Calculated properties

Task: estimate the DFT-PBEsol result for CrTi$_{2}$Zr$_{2}$N$_{5}$ [Cm] (spins up-up-down).
Answer: volume 10 Å³ per atom

Q: What does DFT-PBEsol give for Pd$_{2}$Co$_{5}$ [C2/m]?
A: The volume is 12 Å³ per atom.

Q: What does DFT-r2SCAN give for SmAsO4 [I41/a] (+0.8% biaxial strain in the (001) plane)?
A: The volume is 12 Å³ per atom.

Task: estimate the DFT-PBEsol result for ZnSn$_{2}$S$_{2}$Se [Cmc2$_{1}$].
Answer: volume 27 Å³ per atom

Q: What does DFT-PBEsol give for AlFe$_{2}$V [P4/mmm]?
A: The volume is 11 Å³ per atom.

Task: estimate the DFT-PBEsol result for HgAgLiSiTe$_{4}$ [Pc].
Answer: volume 30 Å³ per atom

Task: estimate the PET-MAD-S 1.6 (machine-learned potential) result for MAX-phase GaMo$_{2}$C (-0.8% uniaxial strain along [0001]).
Answer: volume 13 Å³ per atom

Q: What does r²SCAN+D3(BJ) give for SiAs [R3m]?
A: The volume is 23 Å³ per atom.

Task: estimate the r²SCAN+rVV10 result for C$_{6}$Br$_{4}$O$_{6}$Ru$_{2}$ [C2/m].
Answer: volume 19 Å³ per atom

Q: What does MACE-MPA-0 (machine-learned potential) give for Al$_{2}$Ga$_{4}$As$_{3}$Sb$_{3}$ [P3m1] (-3% biaxial strain in the (0001) plane)?
A: The volume is 26 Å³ per atom.

Q: What does PET-OMat-S (machine-learned potential) give for gallium orthotantalate [Cmmm]?
A: The volume is 11 Å³ per atom.

Task: estimate the SevenNet-0 (machine-learned potential) result for NbIrCo2 [Amm2] (-1% uniaxial strain along [010]).
Answer: volume 13 Å³ per atom

Q: What does DFT-PBEsol give for AlTlF$_{6}$ [R$\bar{3}$]?
A: The volume is 13 Å³ per atom.

Task: estimate the DFT-r2SCAN result for Al$_{3}$In$_{4}$N$_{2}$Sb$_{5}$ [R3m].
Answer: volume 27 Å³ per atom

Task: estimate the PET-OMat-S (machine-learned potential) result for HfSi$_{3}$C$_{4}$ [Amm2] (Pm order).
Answer: volume 12 Å³ per atom

Q: What does MACE-MPA-0 (machine-learned potential) give for BiIn$_{2}$Cu [R3m]?
A: The volume is 25 Å³ per atom.

Task: estimate the SG4 result for BiCoTa$_{3}$ [P2$_{1}$/m].
Answer: volume 18 Å³ per atom

Task: estimate the rSCAN result for ordered Si$_{0.125}$Ge$_{0.875}$ [P$\bar{4}$m2] (+1.5% uniaxial strain along [001]).
Answer: volume 23 Å³ per atom

Task: estimate the DFT-PBEsol result for BeCdHgSe3 [P3m1] (+1% biaxial strain in the (0001) plane).
Answer: volume 25 Å³ per atom

Task: estimate the DFT-HSE06 result for lead(II) metavanadate [P$\bar{3}$1m].
Answer: volume 13 Å³ per atom

Q: What does DFT-r2SCAN give for LN-type zinc tin trioxide?
A: The volume is 11 Å³ per atom.

Task: estimate the PET-OMat-S (machine-learned potential) result for CdCu$_{2}$GeSe$_{2}$Te$_{2}$ [Fmm2] (-2.4% uniaxial strain along [100]).
Answer: volume 26 Å³ per atom

Task: estimate the rigid-ion Morse (force field) result for SnSi$_{2}$O$_{6}$ [C222] (-2.4% biaxial strain in the (001) plane).
Answer: volume 17 Å³ per atom

Task: estimate the MACE-MPA-0 (machine-learned potential) result for ZnHgPb$_{2}$S$_{4}$ [R3m].
Answer: volume 29 Å³ per atom

Q: What does DFT (LDA) give for Ir2NiSn [P4/mmm]?
A: The volume is 14 Å³ per atom.

As measured, Al (Fm-3m) has a volume of 16.60 Å³/atom (diffraction).
Q: What does rSCAN give for aluminium [P6/mmm]?
A: The volume is 18 Å³ per atom.

Task: estimate the OFR2 result for AgNbSi$_{2}$ [P4/nmm].
Answer: volume 15 Å³ per atom

In the lab, C6H23N3NiO7S (P-1) shows a volume of 8.39 Å³/atom (293 K, diffraction).
Task: estimate the rVV10 result for C6H23N3NiO7S [P-1].
Answer: volume 8 Å³ per atom

Measurements on unstrained AuTi (Pm-3m) find a volume of 17.23 Å³/atom (diffraction).
Task: estimate the DFT-PBEsol result for B11 AuTi [P4/nmm] (-1.5% biaxial strain in the (110) plane).
Answer: volume 16 Å³ per atom

Q: What does DFT-HSE06 give for Al$_{5}$Cu$_{2}$Ni$_{2}$Pt [P4mm]?
A: The volume is 13 Å³ per atom.

Q: What does DFT-r2SCAN give for Zn$_{2}$AgCu$_{3}$Si$_{2}$S$_{8}$ [C2]?
A: The volume is 19 Å³ per atom.

Q: What does DFT-PBEsol give for Cu$_{2}$YO$_{4}$ [I4$_{1}$/a]?
A: The volume is 11 Å³ per atom.